Simulation summary

Si-II | SevenNet-l3i5 (machine-learned potential) | volume: 15.3 Å³ per atom [experimental value: Si (Fd-3m): volume = 20.02 Å³/atom (diffraction)]